Ca2AlF7 (Pnma): calculated and measured properties

Volume: calculated: r²SCAN+rVV10 12.6 Å³/atom; r2SCAN meta-GGA 12.77 Å³/atom | expt.: 12.84 Å³/atom (diffraction)